formula  space group  method  cell volume per atom [Å³ per atom]  lab value
NaB3O5  P2_1  r2SCAN  9.6  NaB3O5 (P21/c): volume 11.12 Å³/atom (diffraction)